DFT (PBE) gives GeSi3 (P3m1, no. 156) a lattice parameter along the a axis of 3.896 angstrom and a lattice constant c of 6.436 angstrom. hybrid DFT (HSE06) predicts that the (11-20) surface plane of AlSc3N4 (R-3m, no. 166) (4.6 Å slab) has an electron affinity χ of 2.86 eV. DFT (PBE) predicts that CuAgBr2 (P3m1, no. 156) has an elastic constant C13 of 28.29 GPa, an elastic constant C33 of 58.83 GPa, an elastic constant C44 of 5.33 GPa, a polycrystalline Poisson's ratio ν (Hill average) of 0.404, a longitudinal sound velocity v_l (polycrystalline) of 2.873 km/s and an aggregate shear-wave velocity V_S of 1.153 km/s. MS2 predicts that the (0 1 0) surface plane of AlIn2As2Sb (Imm2, no. 44) (8.6 Å slab) has a calculated bandgap energy of 0.82 eV. PBE+D3(BJ) gives a neutral V vacancy in MoVS2Se2 (P-6m2) (24-atom cell) a mean density of states in a window of roughly ±0.4 eV centred on E_F of 0.469 states/eV per atom, a M_tot per cell of 0.002 Bohr magnetons and a maximum local spin moment of 0.001 Bohr magnetons. DFT (r2SCAN) predicts that an antimony dopant on a mercury site (SbHg) (site 2 of 3) in mercuric sulfide (P6_3mc, no. 186) (1 in every 18 substituted) has a calculated E_LUMO − E_HOMO of 0.000 eV. DFT (PBEsol) predicts that Ta substituting for Zr (site 2 of 2) in Zr2GeSiO8 (I-4) (1 in 4) has a calculated max. energy gap near E_F of 3.213 eV and a calculated E_LUMO − E_HOMO of 0.221 eV. When AlN (F-43m) is measured, the band gap is 5.34 eV (zinc blende, indirect). HSEsol gives aluminum nitride (F-43m, no. 216) a calculated bandgap energy of 4.49 eV. DFT (PBEsol) gives a neutral N interstitial in FeIr3 (Pm-3m) (32-atom cell) (remark: doubtful) a maximum change in position of a host atom of 0.132 angstrom. WC predicts that a (110) thin film of In2Au (~9 Å thick, outermost Au replaced by Li) has a mean density of states in a window of roughly ±0.2 eV centred on E_F of 0.494 states/eV per atom. In the lab, GeSe2 (phase not stated) shows a formation enthalpy of -93.2 kJ/mol (single crystal, 298.15 K, mean of two discrepant calorimetric methods, uncertainty 12 kJ/mol, fluorine combustion). DFT (PBE) predicts that germanium diselenide (P3_121, no. 152) (remark: doubtful: it includes the strain energy of another functional's geometry) has a ΔH_f of -0.15 eV per atom. revPBE+D3(BJ) gives AgTeSe2 (I4/mmm, no. 139) a volume of 22.5 A^3/atom. DFT (PBEsol) predicts that a neutral sulfur-site vacancy (VS) in Zn2SSe (R3m, no. 160) (supercell size: 28 atoms, reference: pure elements) has a ΔE_f of 3.68 eV. revPBE+D3(BJ) gives a (010) thin film of SnGa3 (thickness ≈ 8 Å, indices referred to the ordered cell) (remark: doubtful) a mean density of states in a window of roughly ±0.2 eV centred on E_F of 0.242 states/eV per atom. In the lab, Cs2SnI6 (Fm-3m) shows a = 11.534 Å (10 K, time-of-flight neutron powder diffraction). DFT (PBEsol) gives Cs2SnI6 (Fm-3m) a lattice parameter along the a axis of 11.56 angstrom, a theoretical density of 4.931 g/cc, a ⟨d_NN⟩ of 3.142 angstrom and a mean interatomic distance between cesium and its 12 nearest neighbouring atoms of 4.086 angstrom. Experimentally, CaTiO3 (Pnma) has an electronic permittivity of 6 (square of refractive index). Experimentally, CaTiO3 (perovskite, orthorhombic, Pnma) has a refractive index of 2.3 (single crystal, at 589 nm, mean of the principal indices) and a size of the birefringence of 0.002 (single crystal, at 589 nm). DFT (PBEsol) gives tetragonal calcium titanium oxide perovskite an ε_∞ (isotropic average) of 6.362, an orientationally averaged refractive index in the long-wavelength limit of 2.522 and a birefringence (n_e − n_o) of 0.012. Experiment gives bulk Ga0.5In0.5Sb (alloy, F-43m) a band gap of 0.34 eV. DFT-LDA predicts that the (11-20) surface plane of CuPt-ordered GaInSb2 (6.8 Å slab) has a calculated direct band gap of 0.420 eV. PET-MAD-S 1.6 (machine-learned potential) gives Ti3C2F (P-4m2, no. 115) a ΔH_f of -1.07 eV per atom. DFT-LDA gives a 2D sheet of Bi2MnTe4 (R-3m, no. 166) (1L nanosheet) an electron affinity χ of 4.18 eV. DFT (PBE) predicts that a neutral lithium interstitial defect (Li_i) in argutite (germanium oxide) (Ge-rich environment, 24 atoms per supercell) has a ΔE_f of 0.12 eV. DFT (PBE) predicts that a (010) thin film of tantalum(V) oxide (~13 Å thick, outermost O replaced by S) has an E_vac − E_F of 4.32 eV. PET-OMAD-S (machine-learned potential) gives a neutral sulfur-site vacancy (VS) (site 4 of 8) in Sn2TiHfS8 (P3m1, no. 156) (supercell size: 36 atoms, reference: pure elements) (remark: doubtful: it includes the strain energy of another functional's geometry) a ΔE_f of 1.53 eV. DFT (PBE) predicts that the (1 1 0) surface plane of MoSi2-type CuHf2 (11.0 Å slab) has an E_vac − E_F of 4.03 eV. DFT (PBEsol) predicts that a neutral silicon-site vacancy (VSi) (next to 3 Nb, 5 Si and 2 W) in WNbSi4 (Cmmm, no. 65) (36-atom supercell) has a mean density of states in a window of roughly ±0.4 eV centred on E_F of 0.360 states/eV per atom.